Computed values

Q: What does GW (G₀W₀@PBE) give for trigonal ordered In₀.₇₅Ga₀.₂₅Te₀.₂₅Se₀.₇₅ (P3m1)?
A: The theoretical smallest direct gap is 0.539 eV.

Task: estimate the MACE-MPA-0 (machine-learned potential) result for RuFeSi2 (P4/mmm) (at 6 GPa).
Answer: volume 11.3 Å³ per atom

Task: estimate the PBE+D3(BJ) result for hexagonal MoSSe (P6₃mc).
Answer: volume 18.4 Å³ per atom

Q: What does DFT-PBEsol give for orthorhombic CoNiSi₂ (Pmn2₁)?
A: The density of states within about 0.2 eV of the Fermi level is 0.329 states/eV per atom.

Q: What does SevenNet-0 (machine-learned potential) give for hexagonal SrGa₂ (strontium digallide) (P6/mmm)?
A: The volume is 26.3 Å³ per atom.

Task: estimate the DFT-PBEsol result for orthorhombic ordered Al₂Sn₀.₅Si₀.₅O₅ (Amm2).
Answer: volume 10.1 Å³ per atom

Experiment gives unstrained NiFe (P4/mmm) a volume of 11.49 Å³/atom (diffraction).
Task: estimate the DFT-PBEsol result for L10 NiFe (P4/mmm) (-1.5% biaxial strain in the (100) plane).
Answer: volume 10.5 Å³ per atom

Q: What does DFT-PBE give for tetragonal Ni₂RuCuAl₂ (P4̄m2) (at 5 GPa)?
A: The density of states within about 0.2 eV of the Fermi level is 0.869 states/eV per atom.

Q: What does DFT-PBEsol give for tetragonal CdSnSeTe (P4/mmm) (cell parameters taken from PbSnSeTe)?
A: The density of states within about 0.2 eV of the Fermi level is 0.238 states/eV per atom and the mean Fermi velocity is 6.005 10⁵ m/s.

Q: What does DFT-PBEsol give for Nb4VC2N3 (P-6m2) (-0.75% uniaxial strain along [11-20])?
A: The volume is 10.4 Å³ per atom.

Task: estimate the DFT (LDA) result for tetragonal Pt₃Fe (P4/mmm).
Answer: theoretical band gap 0.00 eV

Task: estimate the rev-vdW-DF2 result for monoclinic CrMoO₆ (P2₁/m).
Answer: volume 12.3 Å³ per atom

Q: What does r²SCAN+rVV10 give for Ta2VC3 (Immm) (+2.4% biaxial strain in the (001) plane)?
A: The density of states within about 0.2 eV of the Fermi level is 0.460 states/eV per atom.

Task: estimate the LAK result for SnGe3 (R3m) (+0.5% biaxial strain in the (0001) plane).
Answer: density of states within about 0.2 eV of the Fermi level 0.022 states/eV per atom

Q: What does rev-vdW-DF2 give for orthorhombic Si₅C₇ (Amm2)?
A: The density of states within about 0.4 eV of the Fermi level is 0.245 states/eV per atom.

Task: estimate the SCAN result for trigonal TiPt₄Te₆Se₄ (P3m1).
Answer: density of states within about 0.4 eV of the Fermi level 0.325 states/eV per atom